Calculated properties

cubic Er4MgMn in No. 216
functional: r2SCAN
density: 7.71 g cm⁻³
DOS at E_F: 1.01 per eV per atom

trigonal Ni4RhIn(11-20) surface in No. 156
functional: r2SCAN
remark: perhaps lowered by a distortion
E_surf: 1.57 J/m²

V2MoO7 in Fmmm
functional: r²SCAN+U+rVV10
density: 4.21 g cm⁻³
energy relative to the most stable decomposition products: 45 meV/atom

rhombohedral MgNi4O8 in No. 166
functional: r²SCAN+U
shear elastic modulus: 74 GPa
elastic modulus: 183 GPa

triclinic GeSi2H in No. 2
functional: HSE06
computed minimum direct band gap: 1.91 eV

tetragonal LaCr2Th2N6 in No. 139
functional: PBEsol
average volume per atom: 12.8 A^3/atom

hexagonal WPN3 in No. 187
functional: r²SCAN+rVV10
E_form: -0.44 eV atom⁻¹

tetragonal AgRuPO5 in No. 139
functional: r²SCAN+rVV10
magnetic moment per atom: 0.00 μB per atom

Mn2GeSe5 in P-1
functional: r²SCAN+rVV10
E_form: -0.54 eV atom⁻¹

monoclinic chromium(III) vanadate (CrVO4) in No. 15
functional: a learned potential, on a structure that the potential relaxed and DFT didn't
mean atomic volume of the structure optimised with a machine-learned potential and not with DFT: 11.08 A^3/atom
MLIP formation energy (MLIP-relaxed structure, no DFT relaxation): -2.288 eV atom⁻¹
energy relative to competing phases from a machine-learning potential, on a geometry optimized with the potential but not with DFT: 65 meV/atom
experiment: CrVO4 (Cmcm): volume = 11.38 Å³/atom (diffraction)

cubic Fr2AgBiBr6(111) surface in No. 225
functional: r2SCAN
E_surf: 0.14 J/m²

orthorhombic Be2CON2 in No. 31
functional: r²SCAN+rVV10
magnetic moment per atom: 0.00 μB per atom

triclinic P2S7 in No. 2
functional: r²SCAN+rVV10
shear elastic modulus: 9 GPa
elastic modulus: 22 GPa

orthorhombic HfMnNiZn2Ge4 in No. 25
functional: r2SCAN
average volume per atom: 17.5 A^3/atom

GaAl(AsO4)2 in P21/m
functional: HSE06
computed energy gap: 5.11 eV

HfV6Rh in P1
functional: r2SCAN
site magnetic moment (max.): 0.81 Bohr magnetons
magnetization: 0.01 T
magnitude of the spin polarization at the Fermi level: 1 %

rhombohedral MgZn2GaN3 in No. 160
functional: AFQMC on cohesion (with the RPA's size correction)
atomisation energy per atom calculated with AFQMC: 3.55 eV atom⁻¹
fraction of the cohesive energy due to electron correlation: 52 %

LiMnF3 in R3c, (01-15) surface
functional: r²SCAN+U
E_surf: 0.72 J/m²

orthorhombic NaLiHgGe in No. 62
functional: a learned potential, on a structure that the potential relaxed and DFT didn't
mean atomic volume of the structure optimised with a machine-learned potential and not with DFT: 20.48 A^3/atom
MLIP formation energy (MLIP-relaxed structure, no DFT relaxation): -0.250 eV atom⁻¹
energy relative to competing phases from a machine-learning potential, on a geometry optimized with the potential but not with DFT: 38 meV/atom

YMgAsSe in Pmmn
functional: HSE06
computed energy gap: 1.04 eV

monoclinic CuNiO2 in No. 12
functional: r²SCAN+U
site magnetic moment (max.): 1.64 Bohr magnetons
magnetization: 0.00 T
min(E_non-FM) − E_FM: -110 meV per magnetic atom

scheelite-type yttrium vanadate(213) surface
functional: r2SCAN
E_surf: 1.07 J/m²

monoclinic YGa3Ge in No. 12
functional: r2SCAN
E_form: -0.41 eV atom⁻¹

monoclinic YCoMnF7 in No. 9
functional: r²SCAN+U
average volume per atom: 12.6 A^3/atom